Simulation summary

crystal & space group & method & formation energy [eV atom⁻¹] & experiment \\
\hline
Al$_4$CO$_4$ (aluminum tetraoxycarbide) & Cmc2$_1$, No. 36 & DFT-PBEsol & -2.30 & formation enthalpy = -2303 kJ/mol (powder, 298.15 K, vapour pressure measurements) \\